Computed values

We ran SevenNet-0 (machine-learned potential) on Nb₂LiNaSe₆ (R32) and found that its formation energy is -0.71 eV per atom. When ZrSiN₂O (Cc) is calculated with DFT (PBEsol), the formation energy is -1.85 eV per atom. When Ru₄Ni₃ (C2/m) is calculated with DFT (PBE), the formation energy is 0.08 eV per atom. We ran r2SCAN+D3(BJ) on SnGe (F-43m) (remark: doubtful: it includes the strain energy of another functional's geometry) and found that its formation energy is 0.03 eV per atom. When LiPt4Au2Cd (Pmmm) is calculated with DFT (PBE) (remark: doubtful: it includes the strain energy of another functional's geometry), the formation energy is -0.12 eV per atom. When Ti₃CN₂ (C2/m) (C2/m order) is calculated with DFT (PBE), the formation energy is -1.53 eV per atom. We ran optB88-vdW on SnSeTe (P3m1) and found that its formation energy is -0.15 eV per atom. We ran DFT (r2SCAN) on Pb₂SeTe (R-3m) and found that its formation energy is -0.59 eV per atom. When Al₃Mo (I4/mmm) is calculated with PET-MAD-S 1.6 (machine-learned potential), the formation energy is -0.32 eV per atom. We ran MS2 on Cu2Al2S3Se (C2) (remark: doubtful: it includes the strain energy of another functional's geometry) and found that its formation energy is -0.80 eV per atom. We ran PBE+U on VAgLi₂O₄ (Pmn2₁) and found that its formation energy is -2.08 eV per atom. When MnCoCdO₄ (Pmmn) is calculated with PBE+U, the formation energy is -1.54 eV per atom. When rock-salt silver fluoride (Fm-3m) is calculated with PET-MAD-S 1.6 (machine-learned potential), the formation energy is -1.16 eV per atom. In the lab, it shows a formation enthalpy of -204.6 kJ/mol (rock salt (B1), 298.15 K). When GaPt₆Sb (P4/mmm) is calculated with DFT (LDA) (remark: doubtful: it includes the strain energy of another functional's geometry), the formation energy is -0.28 eV per atom. When BiLiS₂ (R-3m) is calculated with DFT (PBEsol), the formation energy is -0.78 eV per atom. When YSc2GaN4 (R3m) is calculated with PBE+D2 (remark: doubtful: it includes the strain energy of another functional's geometry), the formation energy is -1.45 eV per atom. We ran PBE+D3(BJ) on MoW₃S₈ (Pmm2) and found that its formation energy is -0.96 eV per atom. We ran SCAN on Nb₄Se₃ (R-3m) (remark: doubtful: it includes the strain energy of another functional's geometry) and found that its formation energy is -0.26 eV per atom. When alpha-zirconium monosilicide is calculated with LAK (remark: doubtful: it includes the strain energy of another functional's geometry), the formation energy is -0.91 eV per atom. When it is measured, the formation enthalpy is -35.3 kcal/mol (B27, 298 K). When TaSn2S6 (P-3m1) is calculated with PBE+D3(BJ), the formation energy is -0.69 eV per atom. We ran DFT (LDA) on MoTiS₄ (P-6m2) (remark: doubtful: it includes the strain energy of another functional's geometry) and found that its formation energy is -1.18 eV per atom. When M'-type yttrium tantalate (started as Pc) is calculated with DFT (PBEsol), the formation energy is -3.37 eV per atom. In experiments on YTaO4 (P2/c), the formation enthalpy is -2067 kJ/mol (M' monoclinic, powder, 298 K, oxide melt solution calorimetry with literature oxide enthalpies). We ran MACE-MPA-0 (machine-learned potential) on Zn2ScAl3O8 (Cm) and found that its formation energy is -2.63 eV per atom. We ran DFT (r2SCAN) on Mg2PCl (R3m) (remark: doubtful: it includes the strain energy of another functional's geometry) and found that its formation energy is -1.02 eV per atom. When TiZrSi2O8 (I-4m2) is calculated with DFT (r2SCAN) (remark: doubtful: it includes the strain energy of another functional's geometry), the formation energy is -3.26 eV per atom. We ran DFT (PBE) on ZrAl₂BaO₆ (R32) (remark: doubtful: it includes the strain energy of another functional's geometry) and found that its formation energy is -2.81 eV per atom. When NaZnAs (P4/nmm) is calculated with SevenNet-0 (machine-learned potential), the formation energy is -0.43 eV per atom. We ran DFT (PBE) on InYN₂ (R-3m) and found that its formation energy is -0.71 eV per atom. We ran AM05 on zinc indate (I4/mmm) (remark: doubtful: it includes the strain energy of another functional's geometry) and found that its formation energy is -1.09 eV per atom. We ran DFT (PBEsol) on VNbTiN₃ (Imm2) and found that its formation energy is -1.45 eV per atom. When Ga₃InAs₄ (Cc) is calculated with DFT (PBEsol), the formation energy is -0.26 eV per atom. We ran DFT (PBEsol) on InScY₂N₄ (Pmmm) (remark: doubtful: it includes the strain energy of another functional's geometry) and found that its formation energy is -1.34 eV per atom.